Calculated properties

tetragonal TaWC2 in P4/mmm, No. 123
functional: PET-OMAD-S (machine-learned potential)
V/N: 10.6 Å3/atom

MgVF5 in C2/c
functional: PBE+U
V/N: 12.9 Å3/atom

cubic ordered W0.5Mo0.5O3 in Fm-3m, No. 225
functional: r2SCAN
V/N: 13.7 Å3/atom

ScPb2TaO6 in Pmm2
functional: SevenNet-0 (machine-learned potential)
V/N: 14.2 Å3/atom

orthorhombic WTi3Si4 in Pmm2, No. 25, under 6 GPa pressure
functional: r2SCAN
V/N: 14.2 Å3/atom

trigonal Hf2TaSe6 in P-3m1, No. 164
functional: rev-vdW-DF2
V/N: 23.7 Å3/atom

monoclinic Pt3Ni3Ge2Si in Pm, No. 6, -4.5% biaxial strain parallel to (001)
functional: PBEsol
V/N: 12.8 Å3/atom

HgGa2S4 in Ama2, +1.2% biaxial strain in the (001) plane
functional: PBEsol
V/N: 22.8 Å3/atom
experimental value: unstrained HgGa2S4 (I-4): volume = 22.21 Å³/atom (diffraction)

orthorhombic TiMo in Cmmm, No. 65, under uniaxial strain of -0.5% in the [010] direction
functional: LDA
V/N: 15.1 Å3/atom

cubic LiWO3 in Pm-3m, No. 221
functional: SevenNet-l3i5 (machine-learned potential)
V/N: 12.4 Å3/atom

Si3GeO8 in Pmmm, +1% uniaxial strain along [100]
functional: r2SCAN
V/N: 8.2 Å3/atom

orthorhombic CoPt2Ni in Pmm2, No. 25
functional: MACE-MPA-0 (machine-learned potential)
V/N: 13.6 Å3/atom

trigonal InGa5N5Sb in P3m1, No. 156
functional: PBE
V/N: 15.4 Å3/atom

monoclinic ZnSiO3 in Cm, No. 8, -1% biaxial strain parallel to (001)
functional: PBEsol
V/N: 9.8 Å3/atom
experimental value: unstrained ZnSiO3 (C2/c): volume = 11.05 Å³/atom (diffraction)

InGaS3 in C2/m, +1% biaxial strain in the (100) plane
functional: PBE
V/N: 22.6 Å3/atom

rhombohedral Pb5C3Ge2 in R3m, No. 160
functional: PBEsol
V/N: 22.7 Å3/atom